Relaxed structures from a DFT study of Pt on Ge's site in GeO2 (P42/mnm)

They can include metastable forms and reference structures, such as a clean host or a free molecule. Learned potentials proposed many of the starting structures, and made any amorphous part.

A periodic cell (Ge31O64Pt), relaxed in r2SCAN with forces of up to 0.38 eV/Å left:
96
Lattice="0 8.8233 -5.7402 8.8233 0 -5.7402 -8.8233 0 -5.7402" pbc="T T T"
O 0.881 7.941 -15.683
O -1.356 7.47 -14.34
O 0.86 3.554 -12.92
O -0.861 5.266 -12.913
Ge -2.208 6.617 -12.911
Ge 2.211 6.613 -12.913
O -3.559 7.963 -12.913
O 0.863 7.96 -12.897
O 5.27 7.964 -12.921
Pt -0.001 0 -11.476
O -1.339 3.049 -11.482
Ge 0.001 4.407 -11.481
O -3.067 5.757 -11.482
O 1.351 5.752 -11.482
O -5.777 7.487 -11.482
O -1.35 7.476 -11.482
O 3.071 7.473 -11.482
O -5.269 5.271 -10.05
Ge -2.208 6.617 -10.052
Ge 2.211 6.613 -10.052
O 0.864 7.96 -10.068
Ge -2.216 2.216 -10.039
Ge 2.22 2.221 -10.031
O -3.556 3.555 -10.05
O 0.859 3.553 -10.043
O 5.266 3.557 -10.047
O -0.861 5.267 -10.05
O 3.556 5.269 -10.048
Ge -6.609 6.609 -10.039
Ge 6.603 6.604 -10.032
O -3.559 7.963 -10.05
O 5.269 7.963 -10.042
O -0.882 0.885 -9.943
Ge -0.001 0.001 -8.564
O -3.077 1.357 -8.603
O 1.355 1.355 -8.6
O 5.748 1.357 -8.62
O -5.753 3.073 -8.623
O -1.358 3.078 -8.603
O 3.071 3.073 -8.602
O 7.466 3.077 -8.62
Ge -4.412 4.413 -8.612
Ge -0.001 4.413 -8.612
Ge 4.411 4.413 -8.611
O -7.467 5.747 -8.603
O 1.357 5.748 -8.62
O -3.072 5.753 -8.621
O 5.752 5.753 -8.602
O -5.748 7.468 -8.603
O -1.356 7.471 -8.623
O 3.075 7.468 -8.621
O 0.878 7.943 -7.28
O -5.271 0.862 -7.181
O -0.864 0.866 -7.157
O 3.558 0.862 -7.173
Ge -6.603 2.222 -7.193
Ge -2.212 2.213 -7.173
Ge 2.207 2.208 -7.171
Ge 6.609 2.215 -7.183
O -3.557 3.557 -7.176
O 0.86 3.558 -7.173
O 5.269 3.554 -7.174
O -5.268 5.269 -7.176
O -0.86 5.273 -7.181
O 3.554 5.271 -7.173
Ge -2.221 6.604 -7.192
Ge 2.213 6.61 -7.184
Ge -4.418 0.003 -5.742
Ge -0.001 0.001 -5.741
Ge 4.417 -0.001 -5.741
O 1.348 1.349 -5.742
O 5.775 1.339 -5.741
O -7.429 1.394 -5.743
O -3.073 1.352 -5.742
O -5.754 3.071 -5.741
O -1.353 3.074 -5.742
O 3.066 3.068 -5.742
Ge -4.412 4.412 -5.742
Ge -0.002 4.418 -5.742
Ge 4.411 4.412 -5.742
O -3.07 5.754 -5.741
O 1.339 5.775 -5.742
O -1.395 7.432 -5.742
O -5.27 0.862 -4.303
O -0.865 0.866 -4.328
O 3.558 0.862 -4.31
Ge -2.212 2.213 -4.311
Ge 2.207 2.208 -4.312
O 0.86 3.559 -4.31
O -0.86 5.272 -4.303
Ge -4.412 0.001 -2.871
Ge -0.001 0.001 -2.922
Ge 4.411 0.001 -2.872
O 1.354 1.355 -2.883
Ge -0.001 4.412 -2.871
O -0.88 0.882 -1.54

A periodic cell (Ge31O64Pt, charge +2), relaxed in r2SCAN with forces of up to 0.18 eV/Å left:
96
Lattice="0 8.8233 -5.7402 8.8233 0 -5.7402 -8.8233 0 -5.7402" pbc="T T T"
O 0.875 7.947 -15.703
O -1.351 7.476 -14.344
O 0.859 3.544 -12.918
O -0.859 5.267 -12.915
Ge -2.208 6.617 -12.908
Ge 2.212 6.611 -12.911
O -3.559 7.965 -12.914
O 0.865 7.958 -12.895
O 5.279 7.965 -12.918
O -1.335 3.044 -11.482
Ge 0.004 4.412 -11.482
O -3.068 5.757 -11.482
O 1.353 5.75 -11.482
O -5.782 7.491 -11.482
O -1.348 7.477 -11.482
O 3.073 7.471 -11.482
Ge 4.412 8.819 -11.482
O -5.266 5.268 -10.05
Ge -2.207 6.617 -10.055
Ge 2.212 6.612 -10.053
O 0.865 7.958 -10.068
O -0.876 0.878 -9.964
Ge -2.234 2.234 -10.042
Ge 2.23 2.23 -10.018
O 0.859 3.543 -10.046
O -3.559 3.558 -10.05
O 5.266 3.557 -10.048
O -0.86 5.266 -10.049
O 3.556 5.268 -10.048
Ge -6.592 6.592 -10.041
Ge 6.594 6.595 -10.019
O -3.559 7.965 -10.049
O 5.279 7.964 -10.045
O 1.349 1.349 -8.604
O -3.07 1.354 -8.608
O 5.754 1.354 -8.617
O -5.752 3.074 -8.629
O -1.354 3.071 -8.607
O 3.072 3.074 -8.595
O 7.469 3.071 -8.617
Ge -4.413 4.413 -8.61
Ge 0 4.413 -8.611
Ge 4.412 4.413 -8.614
O -7.471 5.754 -8.607
O -3.073 5.752 -8.628
O 1.353 5.755 -8.616
O 5.751 5.752 -8.595
O -5.754 7.472 -8.607
O -1.35 7.475 -8.62
O 3.068 7.472 -8.616
Ge 0 0 -8.546
O 0.874 7.949 -7.259
O -5.28 0.861 -7.178
O -0.866 0.867 -7.156
O 3.558 0.861 -7.174
Ge -6.595 2.231 -7.205
Ge -2.213 2.214 -7.171
Ge 2.207 2.208 -7.169
Ge 6.59 2.233 -7.183
O -3.557 3.557 -7.176
O 0.858 3.559 -7.174
O 5.265 3.558 -7.173
O -5.267 5.268 -7.175
O -0.86 5.282 -7.178
O 3.557 5.268 -7.174
Ge -2.23 6.595 -7.204
Ge 2.232 6.591 -7.182
Ge -4.413 0.006 -5.742
Ge -0.001 0.001 -5.741
O 1.347 1.348 -5.742
O 5.781 1.335 -5.742
O -7.454 1.37 -5.742
O -3.074 1.354 -5.742
O -5.765 3.061 -5.741
O -1.354 3.076 -5.742
O 3.066 3.069 -5.742
Ge -4.412 4.412 -5.742
Ge -0.005 4.414 -5.742
Ge 4.411 4.412 -5.742
O -3.061 5.764 -5.742
O 1.334 5.782 -5.742
O -1.37 7.456 -5.742
O -5.28 0.861 -4.306
O -0.867 0.868 -4.329
O 3.558 0.86 -4.309
Ge -2.213 2.214 -4.313
Ge 2.206 2.208 -4.315
O 0.858 3.558 -4.309
O -0.86 5.281 -4.305
Ge -4.412 0.001 -2.872
Ge -0.002 0.002 -2.938
Ge 4.411 0.001 -2.871
O 1.349 1.35 -2.879
Ge -0.001 4.413 -2.871
O -0.876 0.878 -1.52
Pt -0.001 -0.001 0.001

A periodic cell (Ge31O64Pt, charge +1, atomic moments summing to 0.9 μB), relaxed in r2SCAN with forces of up to 0.18 eV/Å left:
96
Lattice="0 8.8233 -5.7402 8.8233 0 -5.7402 -8.8233 0 -5.7402" pbc="T T T"
O 0.877 7.947 -15.7
O -1.352 7.474 -14.343
O 0.859 3.544 -12.917
O -0.859 5.266 -12.915
Ge -2.207 6.618 -12.908
Ge 2.211 6.612 -12.912
O -3.56 7.965 -12.915
O 0.864 7.959 -12.896
O 5.28 7.965 -12.917
Pt -0.001 0.002 -11.479
O -1.336 3.045 -11.482
Ge 0.002 4.413 -11.482
O -3.067 5.757 -11.482
O 1.353 5.751 -11.482
O -5.78 7.489 -11.482
O -1.348 7.477 -11.482
O 3.072 7.471 -11.482
Ge 4.411 8.821 -11.482
Ge -2.207 6.617 -10.056
Ge 2.211 6.613 -10.051
O 0.863 7.96 -10.066
O -0.876 0.878 -9.962
Ge -2.233 2.234 -10.042
Ge 2.228 2.229 -10.018
O 0.858 3.543 -10.047
O -3.559 3.559 -10.05
O 5.266 3.557 -10.049
O -5.266 5.267 -10.05
O -0.859 5.266 -10.049
O 3.556 5.268 -10.049
Ge -6.593 6.593 -10.041
Ge 6.595 6.595 -10.018
O -3.559 7.965 -10.049
O 5.28 7.965 -10.046
Ge 0.001 0 -8.55
O -3.071 1.354 -8.608
O 1.35 1.351 -8.602
O 5.752 1.355 -8.617
O -5.752 3.073 -8.627
O -1.354 3.072 -8.608
O 3.071 3.073 -8.596
O 7.469 3.072 -8.617
Ge -4.413 4.413 -8.61
Ge 0 4.413 -8.612
Ge 4.411 4.412 -8.614
O -7.47 5.753 -8.606
O -3.072 5.752 -8.627
O 1.353 5.754 -8.616
O 5.751 5.752 -8.596
O -5.753 7.471 -8.606
O -1.351 7.474 -8.621
O 3.069 7.471 -8.616
O 0.874 7.949 -7.26
O -5.281 0.861 -7.177
O -0.865 0.866 -7.157
O 3.559 0.86 -7.175
Ge -6.596 2.23 -7.205
Ge -2.212 2.213 -7.173
Ge 2.206 2.208 -7.167
Ge 6.592 2.232 -7.182
O -3.558 3.557 -7.175
O 0.858 3.56 -7.175
O 5.265 3.558 -7.174
O -5.267 5.268 -7.174
O -0.859 5.282 -7.177
O 3.558 5.266 -7.174
Ge -2.23 6.596 -7.205
Ge 2.232 6.592 -7.181
Ge -4.412 0.004 -5.742
Ge -0.001 0.001 -5.742
O 1.347 1.348 -5.741
O 5.779 1.336 -5.742
O -7.457 1.367 -5.742
O -3.073 1.354 -5.742
O -5.765 3.06 -5.741
O -1.354 3.074 -5.743
O 3.066 3.068 -5.742
Ge -4.412 4.412 -5.742
Ge -0.003 4.413 -5.742
Ge 4.411 4.413 -5.742
O -3.059 5.765 -5.741
O 1.335 5.78 -5.741
O -1.367 7.458 -5.742
O -5.28 0.861 -4.306
O -0.865 0.866 -4.328
O 3.558 0.86 -4.309
Ge -2.212 2.213 -4.312
Ge 2.206 2.208 -4.316
O 0.858 3.559 -4.309
O -0.86 5.281 -4.306
Ge -4.412 0.001 -2.871
Ge -0.002 0.002 -2.933
Ge 4.411 0.001 -2.871
O 1.351 1.351 -2.88
Ge -0.001 4.413 -2.872
O -0.877 0.878 -1.523

A periodic cell (Ge77O156Pt), relaxed in r2SCAN with forces of up to 0.42 eV/Å left:
234
Lattice="0 13.235 2.8701 -13.235 0 2.8701 8.8233 4.4117 11.4803" pbc="T T T"
O -5.267 0.86 1.434
Ge -2.214 2.214 1.443
O -0.86 5.267 1.434
O -0.878 0.88 1.534
O -7.475 1.348 2.869
O -11.844 1.39 2.869
O -3.078 1.358 2.881
O 1.355 1.355 2.882
O -10.162 3.073 2.87
O -5.759 3.065 2.869
O -1.358 3.078 2.881
Ge -8.821 4.414 2.87
Ge -4.413 4.413 2.869
Ge -0.002 4.414 2.873
O -7.475 5.76 2.87
O -3.064 5.759 2.869
O 1.347 5.762 2.871
O -5.76 7.476 2.87
O -1.348 7.476 2.869
Ge -4.415 8.821 2.87
Ge -0.003 8.827 2.87
O -3.073 10.162 2.87
Pt 0 13.235 2.877
O -9.676 0.862 4.31
Ge -11.014 2.221 4.32
Ge -6.618 2.206 4.304
Ge -2.21 2.21 4.311
Ge 2.208 2.207 4.311
O -12.373 3.559 4.311
O -7.963 3.556 4.306
O -3.556 3.557 4.304
O 0.859 3.557 4.308
O -9.68 5.273 4.306
O -5.272 5.273 4.301
O -0.857 5.275 4.307
Ge -11.03 6.618 4.306
Ge -6.618 6.618 4.304
Ge -2.206 6.619 4.304
Ge 2.205 6.619 4.305
O -7.965 7.964 4.305
O -3.556 7.963 4.306
O 0.86 7.969 4.303
O -9.68 9.68 4.308
O -5.273 9.68 4.306
O -0.862 9.677 4.31
Ge -6.618 11.029 4.306
Ge -2.221 11.015 4.32
O -3.56 12.373 4.312
O 0.878 12.356 4.404
O -10.163 3.073 5.748
O -5.76 3.065 5.738
O -1.349 3.067 5.743
O 3.065 3.065 5.742
Ge -8.819 4.417 5.741
Ge -4.413 4.414 5.733
Ge 0.001 4.414 5.741
O -7.476 5.762 5.738
O -3.065 5.76 5.737
O 1.347 5.762 5.74
O -10.171 7.478 5.74
O -5.763 7.477 5.738
O -1.348 7.477 5.74
O 3.064 7.478 5.74
Ge -8.821 8.821 5.74
Ge -4.417 8.819 5.741
Ge 0.001 8.822 5.743
O -11.898 10.186 5.739
O -7.478 10.17 5.74
O -3.072 10.163 5.749
O -10.187 11.898 5.739
O -5.762 11.888 5.741
Ge -8.826 13.238 5.74
Ge -4.414 13.237 5.744
O 1.358 10.157 5.75
O -1.356 11.881 5.752
Ge 0 13.235 5.792
Ge -6.618 2.206 7.173
Ge -2.206 2.206 7.175
O -7.963 3.557 7.174
O -3.554 3.553 7.164
O 0.86 3.555 7.175
O 5.268 3.554 7.172
O -9.681 5.274 7.175
O -5.272 5.272 7.164
O -0.857 5.272 7.174
O 3.551 5.27 7.173
Ge -6.619 6.619 7.173
Ge -2.205 6.619 7.172
Ge 2.206 6.618 7.175
O -7.966 7.966 7.175
O -3.556 7.963 7.174
O 0.858 7.962 7.178
O -9.68 9.681 7.172
O -5.273 9.682 7.175
O -0.858 9.68 7.179
O 3.555 9.68 7.178
Ge -11.021 11.021 7.182
Ge -6.619 11.03 7.175
Ge -2.206 11.028 7.182
Ge 2.209 11.025 7.181
O -7.969 12.375 7.173
O -3.557 12.376 7.179
O 0.861 12.374 7.205
O -5.275 14.092 7.178
O -0.861 14.096 7.205
O -5.76 3.064 8.603
O -1.344 3.063 8.607
O 3.065 3.064 8.61
Ge -8.823 4.414 8.609
Ge -4.411 4.412 8.588
Ge 0.002 4.412 8.609
Ge 4.41 4.413 8.607
O -7.479 5.763 8.606
O -3.063 5.76 8.602
O 1.35 5.759 8.61
O 5.747 5.769 8.6
O -5.763 7.48 8.605
O -1.347 7.477 8.609
O 3.067 7.475 8.611
Ge -8.824 8.823 8.611
Ge -4.413 8.824 8.608
Ge 0.001 8.823 8.612
Ge 4.412 8.823 8.61
O -7.478 10.171 8.61
O -3.065 10.17 8.612
O 1.351 10.167 8.615
O -10.158 11.877 8.62
O -5.762 11.888 8.61
O -1.349 11.887 8.619
O 3.068 11.884 8.615
Ge -8.822 13.234 8.613
Ge -4.414 13.235 8.612
Ge 0 13.234 8.632
Ge 4.412 13.233 8.612
O -7.476 14.583 8.61
O -3.068 14.584 8.614
O 1.348 14.583 8.618
O -3.551 3.551 10.016
O 0.863 3.554 10.043
O -5.272 5.273 10.015
O -0.855 5.271 10.042
O 3.558 5.272 10.047
Ge -6.621 6.622 10.04
Ge -2.205 6.618 10.039
Ge 2.208 6.617 10.045
Ge 6.61 6.625 10.039
O -7.967 7.967 10.043
O -3.554 7.967 10.042
O 0.862 7.965 10.046
O 5.269 7.966 10.048
O -5.269 9.685 10.043
O -0.855 9.684 10.046
O 3.554 9.681 10.046
Ge -6.618 11.029 10.045
Ge -2.206 11.028 10.048
Ge 2.208 11.028 10.047
O -7.962 12.377 10.048
O -3.555 12.375 10.046
O 5.269 12.373 10.046
O -9.679 14.093 10.049
O -5.272 14.092 10.045
O 3.552 14.09 10.046
Ge 2.207 15.441 10.048
O 0.86 12.374 10.057
O -0.858 14.093 10.056
Ge -4.412 4.412 11.428
Ge 0.003 4.41 11.477
Ge 4.415 4.409 11.481
O 5.775 5.749 11.481
O -3.056 5.766 11.469
O 1.35 5.758 11.479
O -5.769 7.489 11.471
O -1.339 7.484 11.471
O 3.066 7.477 11.48
O 7.486 7.46 11.481
Ge -4.413 8.825 11.477
Ge 0.005 8.827 11.48
Ge 4.409 8.826 11.48
O -7.475 10.168 11.481
O -3.064 10.17 11.481
O 1.351 10.17 11.482
O 5.759 10.169 11.48
O -5.759 11.885 11.481
O -1.347 11.887 11.483
O 3.065 11.885 11.482
Ge -4.412 13.233 11.479
Ge 0.001 13.233 11.488
Ge 4.408 13.229 11.48
O -7.477 14.582 11.479
O -3.062 14.579 11.477
O 1.348 14.582 11.483
O 5.752 14.574 11.472
O -5.288 5.289 12.818
O -0.852 5.274 12.909
Ge -2.189 6.632 12.9
Ge 2.207 6.618 12.914
O -3.55 7.97 12.91
O 0.862 7.967 12.915
O 5.269 7.967 12.912
O -5.272 9.678 12.917
O -0.856 9.684 12.915
O 3.553 9.683 12.916
Ge -6.617 11.028 12.915
Ge -2.206 11.028 12.916
Ge 2.207 11.029 12.917
Ge 6.618 11.029 12.914
O -3.554 12.372 12.913
O 0.86 12.374 12.92
O 5.268 12.373 12.915
O -5.271 14.09 12.912
O -0.855 14.09 12.916
O 3.551 14.091 12.915
O 7.962 14.088 12.909
Ge -6.619 15.44 12.909
Ge -2.201 15.437 12.909
Ge 2.207 15.441 12.916
Ge 6.602 15.425 12.9
O 5.265 16.785 12.91
O -5.758 11.885 14.35
Ge -4.41 13.233 14.347
O -3.053 14.569 14.34
O -5.767 16.292 14.339
O -1.334 16.289 14.34
O 7.433 16.257 14.349
Ge -4.409 8.82 14.351
O -3.063 10.171 14.351
O -1.348 11.888 14.351
Ge 0.001 13.234 14.351
O 1.347 14.582 14.351
O 3.064 16.299 14.352
O -3.535 16.769 15.689
O -3.551 12.38 15.787
Ge -2.198 15.433 15.778
O 0.855 16.787 15.787

A periodic cell (Ge77O156Pt, charge +2), relaxed in r2SCAN with forces of up to 0.20 eV/Å left:
234
Lattice="0 13.235 2.8701 -13.235 0 2.8701 8.8233 4.4117 11.4803" pbc="T T T"
O -5.265 0.861 1.434
Ge -2.23 2.23 1.441
O -0.861 5.264 1.434
O -0.876 0.876 1.521
O -7.476 1.348 2.868
O -11.859 1.375 2.869
O -3.07 1.353 2.875
O 1.35 1.35 2.879
O -10.171 3.065 2.87
O -5.758 3.065 2.868
O -1.353 3.069 2.875
Ge -8.82 4.415 2.87
Ge -4.417 4.418 2.87
Ge 0 4.415 2.872
O -7.476 5.759 2.87
O -3.065 5.758 2.868
O 1.347 5.761 2.871
O -5.759 7.476 2.87
O -1.348 7.476 2.868
Ge -4.416 8.82 2.87
Ge -0.005 8.822 2.87
O -3.065 10.17 2.87
O -1.376 11.86 2.87
Pt 0 13.234 2.873
O -9.687 0.86 4.306
Ge -11.007 2.228 4.328
Ge -6.618 2.207 4.303
Ge -2.213 2.212 4.312
Ge 2.207 2.207 4.315
O -12.376 3.548 4.308
O -7.967 3.552 4.305
O -3.556 3.556 4.301
O 0.858 3.553 4.307
O -9.683 5.269 4.306
O -5.272 5.272 4.303
O -0.858 5.271 4.305
Ge -11.028 6.618 4.307
Ge -6.617 6.617 4.304
Ge -2.206 6.618 4.303
Ge 2.207 6.619 4.305
O -7.962 7.961 4.304
O -3.552 7.967 4.305
O 0.861 7.972 4.303
O -9.676 9.675 4.31
O -5.269 9.683 4.306
O -0.86 9.687 4.307
Ge -6.618 11.027 4.307
Ge -2.229 11.008 4.328
O -3.55 12.375 4.308
O 0.875 12.36 4.392
O -5.759 3.065 5.737
O -1.348 3.067 5.742
O 3.066 3.065 5.744
Ge -8.817 4.419 5.741
Ge -4.412 4.413 5.732
Ge 0.001 4.414 5.741
O -7.475 5.761 5.739
O -3.064 5.759 5.736
O 1.347 5.762 5.739
O -10.17 7.478 5.741
O -5.761 7.475 5.739
O -1.348 7.478 5.737
O 3.065 7.479 5.74
Ge -8.812 8.812 5.741
Ge -4.419 8.817 5.741
Ge -0.001 8.821 5.742
O -11.9 10.191 5.74
O -7.478 10.169 5.741
O 1.352 10.166 5.744
O -10.191 11.901 5.74
O -5.761 11.888 5.741
O -1.351 11.886 5.749
Ge -8.822 13.24 5.739
Ge -4.415 13.234 5.743
O -10.164 3.072 5.754
O -3.072 10.164 5.754
Ge 0 13.236 5.804
Ge -6.619 2.206 7.17
Ge -2.206 2.206 7.175
O -7.963 3.556 7.175
O -3.552 3.552 7.164
O 0.86 3.554 7.175
O 5.272 3.555 7.174
O -9.68 5.273 7.176
O -5.271 5.271 7.164
O -0.857 5.272 7.174
O 3.553 5.271 7.175
Ge -6.617 6.616 7.174
Ge -2.205 6.619 7.169
Ge 2.206 6.618 7.175
O -7.962 7.962 7.177
O -3.555 7.963 7.175
O 0.859 7.965 7.176
O -9.676 9.676 7.171
O -5.273 9.681 7.176
O -0.857 9.684 7.177
O 3.554 9.681 7.174
Ge -11.006 11.005 7.181
Ge -6.619 11.028 7.176
Ge -2.206 11.029 7.186
Ge 2.21 11.024 7.182
O -7.972 12.374 7.173
O -3.553 12.377 7.177
O 0.862 12.373 7.204
O -5.272 14.093 7.176
O -0.863 14.098 7.204
O -5.758 3.064 8.602
O -1.344 3.063 8.608
O 3.067 3.064 8.613
Ge -8.823 4.414 8.609
Ge -4.411 4.411 8.586
Ge 0.002 4.412 8.609
Ge 4.41 4.411 8.609
O -7.478 5.761 8.608
O -3.064 5.758 8.602
O 1.349 5.759 8.611
O 5.755 5.764 8.606
O -5.761 7.478 8.608
O -1.347 7.477 8.606
O 3.067 7.476 8.61
Ge -8.819 8.819 8.612
Ge -4.413 8.823 8.609
Ge 0.001 8.823 8.612
Ge 4.408 8.828 8.608
O -7.479 10.171 8.61
O -3.065 10.17 8.614
O 1.349 10.169 8.613
O -10.167 11.883 8.615
O -5.761 11.888 8.61
O -1.348 11.888 8.619
O 3.066 11.886 8.613
Ge -8.821 13.236 8.612
Ge -4.414 13.235 8.612
Ge -0.001 13.235 8.635
Ge 4.411 13.233 8.611
O -7.478 14.583 8.607
O -3.068 14.584 8.613
O 1.346 14.583 8.618
O -3.548 3.548 10.016
O 0.86 3.554 10.045
O -5.274 5.274 10.016
O -0.859 5.269 10.043
O 3.56 5.272 10.047
Ge -6.622 6.623 10.039
Ge -2.206 6.618 10.035
Ge 2.207 6.619 10.045
Ge 6.594 6.641 10.04
O -7.966 7.966 10.047
O -3.555 7.963 10.044
O 0.861 7.966 10.045
O 5.264 7.971 10.049
O -5.271 9.682 10.045
O -0.857 9.684 10.046
O 3.55 9.685 10.043
Ge -6.618 11.028 10.045
Ge 2.205 11.03 10.047
O -7.965 12.376 10.046
O -3.555 12.375 10.046
O 5.269 12.374 10.045
O -9.684 14.091 10.047
O -5.272 14.092 10.045
O 3.551 14.091 10.046
Ge -2.207 11.028 10.051
O 0.859 12.376 10.056
O -0.859 14.095 10.056
Ge 2.207 15.441 10.051
Ge -4.412 4.411 11.416
Ge 0.004 4.412 11.478
Ge 4.41 4.407 11.481
O 5.779 5.746 11.481
O -3.061 5.761 11.472
O 1.349 5.759 11.48
O -5.763 7.48 11.476
O -1.34 7.483 11.466
O 3.066 7.477 11.48
O 7.489 7.456 11.481
Ge -4.411 8.825 11.479
Ge 0.007 8.83 11.479
Ge 4.401 8.835 11.479
O -7.476 10.168 11.48
O -3.064 10.168 11.483
O 1.35 10.172 11.482
O 5.758 10.169 11.48
O -5.759 11.885 11.481
O -1.347 11.888 11.485
O 3.064 11.885 11.482
Ge -4.412 13.233 11.48
Ge 0.001 13.234 11.489
Ge 4.405 13.228 11.48
O -7.478 14.582 11.476
O -3.063 14.58 11.478
O 1.347 14.582 11.484
O 5.752 14.575 11.467
O -5.286 5.286 12.83
O -0.862 5.271 12.913
Ge -2.183 6.639 12.892
Ge 2.206 6.619 12.914
O -3.552 7.959 12.914
O 0.857 7.964 12.915
O 5.264 7.972 12.911
O -5.273 9.675 12.917
O -0.86 9.68 12.916
O 3.55 9.685 12.916
Ge -6.619 11.028 12.915
Ge -2.205 11.029 12.918
Ge 2.205 11.03 12.917
Ge 6.616 11.029 12.914
O -3.553 12.375 12.916
O 0.86 12.375 12.918
O 5.271 12.378 12.915
O -5.27 14.094 12.914
O -0.856 14.091 12.92
O 3.555 14.094 12.916
O 7.964 14.098 12.913
Ge -6.619 15.44 12.905
Ge -2.199 15.435 12.909
Ge 2.206 15.44 12.918
Ge 6.595 15.418 12.893
O 5.275 16.787 12.914
Ge -4.412 13.232 14.349
O -3.059 14.578 14.346
O -5.762 16.296 14.342
O -1.342 16.294 14.346
Ge -4.407 8.825 14.351
O -3.064 10.171 14.353
O -5.758 11.886 14.35
O -1.347 11.888 14.353
Ge 0.005 13.229 14.351
O 1.346 14.582 14.352
O 3.064 16.299 14.353
O -3.537 16.772 15.7
O -3.551 12.382 15.787
Ge -2.182 15.417 15.78
O 0.853 16.786 15.787
